Computed values

## lithium silver gallium sulfide (LiAgGa2S4) [I-42m]
DFT (PBEsol) results
unit-cell parameter a: 5.242 Å
c-axis length: 11.73 Å
density: 3.942 g/cm3
average nearest-neighbor distance: 2.329 Å
shortest bond length from Ga to its first coordination sphere: 2.293 Å
maximum distance from Ga to its first-shell neighbors: 2.293 Å

## Co2Ni2SiGe [P-6m2]
DFT (PBE) results
unit-cell parameter a: 3.962 Å
c-axis length: 4.992 Å
density: 8.221 g/cm3
average nearest-neighbor distance: 2.343 Å
shortest bond length from Co to its first coordination sphere: 2.287 Å
maximum distance from Co to its first-shell neighbors: 2.616 Å

## magnesium cobalt oxide (MgCoO2) [Pmmm], +1% (100) biaxial strain
DFT-LDA results
unit-cell parameter a: 2.831 Å
unit-cell parameter b: 2.999 Å
c-axis length: 4.197 Å
density: 5.369 g/cm3
average nearest-neighbor distance: 2.062 Å
shortest bond length from Mg to its first coordination sphere: 2.062 Å

## ordered Ge0.125Si0.875 [Pmm2]
DFT (PBE) results
unit-cell parameter a: 3.892 Å
unit-cell parameter b: 7.780 Å
c-axis length: 5.498 Å
density: 2.685 g/cm3
average nearest-neighbor distance: 2.373 Å

## NaBiO2 [R-3m]
DFT (PBE) results
unit-cell parameter a: 3.543 Å
c-axis length: 17.22 Å
density: 7.026 g/cm3
average nearest-neighbor distance: 2.469 Å

## indium gallium aluminum phosphide (InGa3AlP5) [R3m], +1.5% (0001) biaxial strain
r2SCAN meta-GGA results
unit-cell parameter a: 3.978 Å
c-axis length: 47.86 Å
density: 3.842 g/cm3
average nearest-neighbor distance: 2.382 Å
shortest bond length from P to its first coordination sphere: 2.355 Å
maximum distance from P to its first-shell neighbors: 2.550 Å

## hafnium zirconium nitride (Hf2Zr2N3) [R3m], -0.8% (0001) biaxial strain
DFT (PBE) results
unit-cell parameter a: 3.195 Å
c-axis length: 32.11 Å
density: 10.21 g/cm3
average nearest-neighbor distance: 2.258 Å
shortest bond length from Hf to its first coordination sphere: 2.228 Å
maximum distance from Hf to its first-shell neighbors: 2.295 Å

## Zn3SSeTe [Cm]
DFT (PBE) results
unit-cell parameter a: 13.54 Å
unit-cell parameter b: 4.091 Å
c-axis length: 5.758 Å
density: 4.998 g/cm3
average nearest-neighbor distance: 2.434 Å
β (conventional cell): 115.1 °

## zirconium chloride (ZrCl4) [P2/c]
PBE+D3(BJ) results
unit-cell parameter a: 6.326 Å
unit-cell parameter b: 7.406 Å
c-axis length: 6.209 Å
density: 2.809 g/cm3
average nearest-neighbor distance: 2.395 Å
β (conventional cell): 108.7 °
lab value: a = 6.361, b = 7.407, c = 6.256 Å (X-ray diffraction, on the paper's own axes), density = 2.803 g/cm³ (monoclinic, 288 K)

## trigonal Te [P3121], -4.5% uniaxial strain along [1-100]
PBE+D3(BJ) results
unit-cell parameter a: 4.184 Å
c-axis length: 6.041 Å
density: 6.740 g/cm3
average nearest-neighbor distance: 2.918 Å
shortest bond length from Te to its first coordination sphere: 2.918 Å
maximum distance from Te to its first-shell neighbors: 2.929 Å
lab value: unstrained Te (metallic, P3121): density = 6.25 g/cm³ (293 K); unstrained Te (trigonal, P3121): a = 4.46, c = 5.95 Å

## C54 TiSi2, +1.5% (001) biaxial strain
DFT (PBE) results
unit-cell parameter a: 4.874 Å
unit-cell parameter b: 8.386 Å
c-axis length: 8.526 Å
density: 3.966 g/cm3
average nearest-neighbor distance: 2.546 Å
shortest bond length from Ti to its first coordination sphere: 2.560 Å
lab value: TiSi2 (Fddd): a = 4.8, b = 8.268, c = 8.552 Å (diffraction, on the paper's own axes); unstrained TiSi2 (orthorhombic, Fddd): density = 4.02 g/cm³ (293 K)

## cadmium tin sulfide (CdSn5S6) [Pm], +1.5% (010) biaxial strain
r²SCAN+rVV10 results
unit-cell parameter a: 6.042 Å
unit-cell parameter b: 3.970 Å
c-axis length: 12.26 Å
density: 5.138 g/cm3
average nearest-neighbor distance: 2.621 Å
shortest bond length from S to its first coordination sphere: 2.563 Å

## platinum nickel silicide (PtNiSi) [F-43m]
DFT (PBE) results
unit-cell parameter a: 5.545 Å
density: 10.98 g/cm3
average nearest-neighbor distance: 2.401 Å

## intermetallic Mn3Ag2Cu5 [P4/mmm], -0.8% (001) biaxial strain
DFT (PBEsol) results
unit-cell parameter a: 2.792 Å
c-axis length: 16.83 Å
density: 8.838 g/cm3
average nearest-neighbor distance: 2.576 Å
shortest bond length from Mn to its first coordination sphere: 2.530 Å
maximum distance from Mn to its first-shell neighbors: 3.191 Å

## SrPbTi2O6 [P4/mmm], -2% biaxial strain in the (001) plane
r2SCAN meta-GGA results
unit-cell parameter a: 3.847 Å
c-axis length: 7.977 Å
density: 6.844 g/cm3
average nearest-neighbor distance: 2.097 Å
shortest bond length from Pb to its first coordination sphere: 2.720 Å
maximum distance from Pb to its first-shell neighbors: 2.801 Å

## cubic CaSnO3, external pressure of 4 GPa
r2SCAN meta-GGA results
unit-cell parameter a: 3.994 Å
density: 5.390 g/cm3
average nearest-neighbor distance: 2.162 Å
mean Ca-site bond distance (CN = 12): 2.824 Å
lab value: CaSnO3 (Pm-3m) at ambient pressure: a = 3.8 Å (diffraction); CaSnO3 (perovskite type, Pnma) at ambient pressure: density = 5.572 g/cm³ (X-ray cell volume)

## macedonite (PbTiO3), -1% (110) biaxial strain
DFT (PBEsol) results
unit-cell parameter a: 3.853 Å
density: 8.041 g/cm3
average nearest-neighbor distance: 1.992 Å
maximum distance from Ti to its first-shell neighbors: 1.960 Å
ε_⊥ (normal to the (110) plane): 0.554 %
lab value: unstrained PbTiO3 (P4mm): density = 7.9 g/cm³ (single crystal); unstrained PbTiO3 (tetragonal perovskite, P4mm): a = 3.902, c = 4.156 Å (single crystal, 298 K, neutron diffraction)

## zinc oxide (ZnO), two-dimensional crystal
DFT (PBEsol) results
unit-cell parameter a: 2.814 Å
average nearest-neighbor distance: 1.990 Å
z_max − z_min of the atomic positions: 0.000 Å
shortest bond length from O to its first coordination sphere: 1.990 Å
maximum distance from O to its first-shell neighbors: 1.990 Å

## TlF [Fm-3m]
r²SCAN+rVV10 results
unit-cell parameter a: 5.512 Å
density: 8.857 g/cm3
average nearest-neighbor distance: 2.756 Å
lab value: TlF (Pbcm): density = 8.4 g/cm³

## titanium cobalt palladium germanide (Ti3CoPd2Ge3) [Amm2]
DFT (PBE) results
unit-cell parameter a: 3.732 Å
unit-cell parameter b: 11.46 Å
c-axis length: 6.384 Å
density: 7.703 g/cm3
average nearest-neighbor distance: 2.495 Å

## ordered Sn0.25Si0.75 [P-4m2], -3% (001) biaxial strain
DFT (PBE) results
unit-cell parameter a: 3.939 Å
c-axis length: 5.925 Å
density: 3.667 g/cm3
average nearest-neighbor distance: 2.422 Å
shortest bond length from Sn to its first coordination sphere: 2.558 Å
maximum distance from Sn to its first-shell neighbors: 2.558 Å

## cesium manganese sulfide (Cs2MnS2) [Ibam]
DFT (PBE) results
unit-cell parameter a: 7.450 Å
unit-cell parameter b: 13.99 Å
c-axis length: 6.526 Å
density: 3.759 g/cm3
average nearest-neighbor distance: 2.896 Å
shortest bond length from S to its first coordination sphere: 2.453 Å
lab value: a = 7.589, b = 13.781, c = 6.414 Å (diffraction, on the paper's own axes)

## Si2GeSn [R3m], +2.4% uniaxial strain along [1-100]
r2SCAN meta-GGA results
unit-cell parameter a: 4.157 Å
c-axis length: 20.01 Å
density: 4.179 g/cm3
average nearest-neighbor distance: 2.461 Å
shortest bond length from Si to its first coordination sphere: 2.404 Å
maximum distance from Si to its first-shell neighbors: 2.602 Å

## ordered W0.5Mo0.5N [Pmma], uniaxial [010] strain of +1%
r2SCAN meta-GGA results
unit-cell parameter a: 5.721 Å
unit-cell parameter b: 2.876 Å
c-axis length: 4.919 Å
density: 12.63 g/cm3
average nearest-neighbor distance: 2.174 Å
shortest bond length from Mo to its first coordination sphere: 2.194 Å

## AlGaNSb [Pc], +0.5% uniaxial strain along [001]
DFT (PBE) results
unit-cell parameter a: 6.568 Å
unit-cell parameter b: 7.893 Å
c-axis length: 5.779 Å
density: 5.155 g/cm3
average nearest-neighbor distance: 2.119 Å
shortest bond length from N to its first coordination sphere: 1.904 Å

## Sn4Ge9Si3 [P3m1]
DFT (PBEsol) results
unit-cell parameter a: 4.111 Å
c-axis length: 27.31 Å
density: 5.039 g/cm3
average nearest-neighbor distance: 2.494 Å

## intermetallic MnFe2Ni9 [P-3m1], +1.5% (0001) biaxial strain
DFT (PBEsol) results
unit-cell parameter a: 5.016 Å
c-axis length: 6.006 Å
density: 8.816 g/cm3
average nearest-neighbor distance: 2.461 Å
shortest bond length from Ni to its first coordination sphere: 2.455 Å
maximum distance from Ni to its first-shell neighbors: 2.525 Å

## intermetallic NbW [Cmmm], uniaxial [010] strain of -0.75%
DFT (PBEsol) results
unit-cell parameter a: 3.209 Å
unit-cell parameter b: 4.482 Å
c-axis length: 4.560 Å
density: 14.02 g/cm3
average nearest-neighbor distance: 2.756 Å
shortest bond length from W to its first coordination sphere: 2.756 Å

## Y2Sc2GaN5 [R3m], -3% biaxial strain in the (0001) plane
DFT (PBEsol) results
unit-cell parameter a: 3.165 Å
c-axis length: 39.83 Å
density: 5.876 g/cm3
average nearest-neighbor distance: 2.231 Å
shortest bond length from N to its first coordination sphere: 2.160 Å
maximum distance from N to its first-shell neighbors: 2.346 Å

## ordered Ge1.5Si1.5N4 [Imm2]
DFT-LDA results
unit-cell parameter a: 5.594 Å
unit-cell parameter b: 5.618 Å
c-axis length: 7.933 Å
density: 5.517 g/cm3
average nearest-neighbor distance: 1.842 Å
shortest bond length from Ge to its first coordination sphere: 1.840 Å

## Zr5SiN8 [R-3m], external pressure of 10 GPa
DFT (PBEsol) results
unit-cell parameter a: 6.309 Å
c-axis length: 14.65 Å
density: 5.883 g/cm3
average nearest-neighbor distance: 2.009 Å
Zr-site bond distance averaged over the first neighbor shell: 2.125 Å

## Ni3GeO5 [P4/nmm]
PBE+U results
unit-cell parameter a: 6.590 Å
c-axis length: 4.637 Å